1. O3-NaRhO2 (space group R-3m): HSE06 calculated minimum direct band gap 3.37 eV, mass density 6.13 g/cm³, ΔE vs. competing phases -152 meV/atom [measured: band gap = 1.8 eV (298 K, UV-vis diffuse reflectance)]